DFT results

Sc2Mg3SiO8 (space group Cm, No. 8) | rigid-ion Morse (force field) | shear modulus (Hill average): 63.54 GPa | Young's modulus (Hill average): 168.8 GPa | Poisson's ratio (Hill average): 0.328 | longitudinal speed of sound in a polycrystal: 8.556 km/s | transverse speed of sound in a polycrystal: 4.327 km/s | elastic Debye temperature: 646.5 K
Rh7Ru5 (space group P2/m, No. 10), Pd-for-Rh substitution (Pd_Rh) (next to 5 Rh and 7 Ru), site fraction 1/14 | r2SCAN | density of states within about 0.4 eV of the Fermi level: 1.030 states/eV per atom
Ru3Nb5 (space group Cmmm, No. 65) | PET-OMat-S (machine-learned potential) | elastic Debye temperature: 374.2 K
NiCsBr3 (11-20) surface (space group P63/mmc, No. 194), slab thickness = 11.1 Å | LDA | net moment: 0.40 μB per atom
VInCGe (space group R3m, No. 160) | rev-vdW-DF2 | energy of formation: 0.30 eV per atom
Zn6S4SeTe (space group Cm, No. 8), neutral S monovacancy (V_S) (site 3 of 4), supercell size: 36 atoms | PBEsol | computed widest gap near the Fermi level: 1.016 eV | computed gap between filled and empty levels: 1.016 eV
Cu2MgSiSe4 (space group Pmn21, No. 31), Ni-for-Cu substitution (Ni_Cu), site fraction 1/8 | HSE06 | lattice constant a: 7.968 Å | lattice constant b: 6.834 Å | lattice constant c: 6.550 Å | mean distance from the doped site to its 4 nearest neighbours: 2.436 Å | change in volume per atom: -0.038 %
Pt3TeSe5, Bi-for-Te substitution (Bi_Te) in a sheet, site fraction 1/4 | PBEsol (remark: doubtful) | work function: 5.48 eV
α-Zr2N2S (11-20) surface, slab thickness = 3.6 Å | HSE06 | computed band gap: 1.75 eV [lab value: Zr2N2S (P63/mmc): optical gap = 2.9 eV (film, nanostructure, 99 nm, ellipsometry)]
ZrAuAl2 (space group P4/mmm), Pt substituting for Au, 1 in 8 | HSE06 | substitution energy: -1.11 eV
4H-SiC, Se-for-Si substitution (Se_Si) (site 2 of 2), site fraction 1/16 | r2SCAN | substitution energy: 6.65 eV
Rh6Mn2B (111) surface (space group Fm-3m, No. 225), slab thickness = 8.9 Å | r2SCAN+rVV10 | density of states within about 0.2 eV of the Fermi level: 0.812 states/eV per atom | spin polarisation near the Fermi level: 14.93 % | largest spin moment on one atom: 4.387 μB